Simulation summary

| Compound | Space group | Case | expt. | Theory | Remark | Result |
|---|---|---|---|---|---|---|
| Co3Al4 | I4/mmm, tetragonal | -0.75% isotropic strain within the (001) plane | - | SevenNet-0 (machine-learned potential) | doubtful: it relaxed to a cell whose proportions differ from the given one's by over 8% | volume 12.5 Å³ per atom |
| Mg5RhZn | P4/mmm, tetragonal | - | - | HSE12s | - | volume 19.8 Å³ per atom |
| hcp molybdenum | - | - | - | LAK | - | density of states within about 0.2 eV of the Fermi level 1.027 states/eV per atom; mean Fermi velocity 5.594 10⁵ m/s; energy relative to the bcc structure 508.4 meV/atom |
| CsAgRuCl6 | P312 | - | - | PBEsol | - | net moment 0.22 μB per atom |
| TlHgBr3 | Pm-3m, cubic | - | - | r²SCAN | - | density of states within about 0.2 eV of the Fermi level 0.141 states/eV per atom |
| L10 FePt | P4/mmm | - | volume 13.80 Å³/atom (diffraction) | PET-OMat-S (machine-learned potential) | - | volume 13.0 Å³ per atom |
| Y4Co3Zn | Pmm2, orthorhombic | -1% isotropic strain within the (010) plane | - | PBEsol | - | lattice constant a 3.924 Å; lattice constant b 4.022 Å; lattice constant c 10.15 Å; density 6.194 g/cm³; mean distance to the nearest neighbour 2.594 Å; shortest distance from Y to its first shell of neighbours 2.742 Å |
| MnCo5Ga4 | P4/mmm | - | - | r²SCAN | doubtful: the cell isn't fully relaxed | density of states within about 0.2 eV of the Fermi level 0.355 states/eV per atom; spin polarisation near the Fermi level 12.45 %; shear modulus (Hill average) 91.29 GPa; Young's modulus (Hill average) 234.1 GPa; elastic constant C11 238.2 GPa; elastic constant C12 148.4 GPa |
| Cs3AlF6 (cesium hexafluoroaluminate) | I4/m, tetragonal | - | - | HSE06 | doubtful | hole mass (harmonic mean over directions) 7.314 m_e |
| Mn3Al5 | P4/mmm, tetragonal | - | - | rMS-RPBEl | - | theoretical band gap 0.00 eV |
| Si2HCl5 | P21/c, monoclinic | - | - | HSE06+D3(BJ) | - | theoretical band gap 6.02 eV |
| SnZrVS6 | P3m1, trigonal | - | - | r2SCAN+rVV10 | - | largest spin moment on one atom 1.375 μB |